r²SCAN run on Ti7WRu6 in R-3, (21-34) facet finished: work function = 3.8 eV
r²SCAN run on AlRuO4 in I41md, (100) surface finished: work function = 6.7 eV
r2SCAN+rVV10 run on CsLa2Y2Te5 in R-3m, (10-17) facet finished: work function = 2.6 eV
r²SCAN run on LaPtP in P-6m2, (0001) facet finished: work function = 2.0 eV
vdW-DF-cx run on Nb9Se16 in P-3m1, (0001) facet finished: work function = 5.6 eV
r²SCAN run on Rh4GeB in Pnma, (114) facet finished: work function = 5.0 eV
r²SCAN run on LaMnSi in Pnma, (100) facet finished: work function = 4.1 eV [experiment: LaMnSi (P4/nmm): work function 3.2 eV]
r²SCAN run on chromium aluminum carbide MAX phase in P63/mmc, (10-10) facet finished: work function = 4.5 eV
r2SCAN+rVV10 run on Ba2Ir in P-3m1, (0001) surface finished: work function = 2.1 eV
r²SCAN run on Ta3IrAl2 in P6/mmm, (20-21) surface finished: work function = 4.5 eV
r²SCAN run on YOsIr in Imma, (301) facet finished: work function = 3.6 eV
r²SCAN run on FePt2Zn in I4/mmm, (112) facet finished: work function = 5.0 eV
r²SCAN run on OsIr2 in Immm, (031) surface finished: work function = 5.5 eV
r²SCAN run on CsPd2Pt4Si4 in I4/mmm, (001) facet finished: work function = 1.0 eV
r²SCAN run on Hf2ZrSi2 in P4/mbm, (100) facet finished: work function = 3.7 eV
r2SCAN+rVV10 run on InNb8P4Se8 in P-6m2, (0001) surface finished: work function = 4.9 eV
r²SCAN run on Hf2Cu2Ga3 in Cmcm, (061) facet finished: work function = 4.3 eV
r²SCAN run on LiThCu4 in P63mc, (10-10) surface finished: work function = 3.1 eV
r²SCAN run on HfGe in Pnma, (001) facet finished: work function = 4.1 eV
GGA-PBEsol run on BaIrTe2 in P4/nmm, (001) facet finished: work function = 4.4 eV
r²SCAN run on Ba2Au2Ge in Immm, (011) facet finished: work function = 1.9 eV
r²SCAN run on CoAl in Imma, (112) surface finished: work function = 4.7 eV
r²SCAN run on ZrSn2 in Fddd, (011) facet finished: work function = 4.1 eV
r²SCAN run on Ca2Cu2Al in Immm, (100) facet finished: work function = 2.2 eV
r²SCAN run on Y3Cu4Si4 in Immm, (011) facet finished: work function = 3.7 eV
r²SCAN run on YPt2B in P6222, (11-22) facet finished: work function = 4.1 eV
r2SCAN+rVV10 run on FeB-type LaSi in Pnma, (101) surface finished: work function = 2.6 eV
r²SCAN run on Sc2CoGa in P4/mmm, (102) facet finished: work function = 3.8 eV
r²SCAN run on Mg17Zn12 in I-43m, (110) facet finished: work function = 3.7 eV
r²SCAN run on CuInPb2 in Ccce, (010) facet finished: work function = 3.9 eV
r²SCAN run on RbSc3Ru2Sn in I4/mmm, (001) facet finished: work function = 1.2 eV
r²SCAN run on ZrBi2 in Pnma, (101) facet finished: work function = 3.9 eV